Simulation summary

formula; symmetry; theory; bulk modulus [GPa]; measured
orthorhombic Pt2CoMn; Pmmm; PET-OMat-S (machine-learned potential); 214; -
tetragonal BaGe2P2; I4/mmm; PET-MAD-S 1.6 (machine-learned potential); 42; -
orthorhombic GeTeO4; Cmmm; MACE-MPA-0 (machine-learned potential); 164; -
AlB2-type vanadium diboride; P6/mmm; DFT-PBEsol; 300; bulk modulus = 262 GPa (high-pressure X-ray diffraction)